Computed values

hexagonal TiMoAlC (space group P6₃mc)
functional: PET-OMAD-S (machine-learned potential)
arithmetic mean of the Voigt and Reuss shear moduli: 112.0 GPa
Young's modulus E in the Hill approximation: 272.3 GPa
elastic constant C11: 290.3 GPa
elastic constant C12: 87.21 GPa
elastic constant C13: 95.65 GPa
elastic constant C33: 303.1 GPa

A15 Nb₃Ge (space group Pm3̄n)
functional: MS-PBEl
atomic volume: 16.9 Å3/atom
measured: volume = 17.25 Å³/atom (diffraction)

tetragonal Cs₂NbClI₅ (space group I4mm), potassium-for-cesium substitution, 25% K
functional: r2SCAN
a-axis length: 8.269 Å
lattice parameter c: 11.05 Å
mean dopant–neighbour distance over the 12 closest atoms: 4.024 Å
relative change in mean atomic volume: -1.887 %

alpha-AgAlO₂, zinc-for-silver substitution, 1 in 7
functional: HSE06
remark: doubtful: it includes the strain energy of another functional's geometry
substitutional energy: 0.29 eV

monoclinic Y₂Al₃Si₂(0 0 1) (space group C2/m), 6.4 Å film
functional: mBEEF
E_vac − E_F: 3.57 eV

orthorhombic BaCaCdSb₂(1 0 0) (space group Cmc2₁), 7.1 Å film
functional: WC
calculated band gap E_g: 0.32 eV

trigonal Hf₂SnS₅Se (space group P3m1), phosphorus-for-selenium substitution, 1 in 4
functional: rev-vdW-DF2
remark: doubtful: the moment doesn't fit the electron count, so bands are partly filled on this k-mesh
total spin magnetic moment of the cell: 0.696 Bohr magnetons
highest spin moment of any atom: 0.112 Bohr magnetons

orthorhombic Sc₃ZnN(1 1 0) (space group Cmcm), 6.3 Å film
functional: r2SCAN
average nearest-neighbor distance: 2.226 Å
vertical distance between the film's topmost and bottommost nuclei: 5.298 Å
closest atom–atom distance: 2.073 Å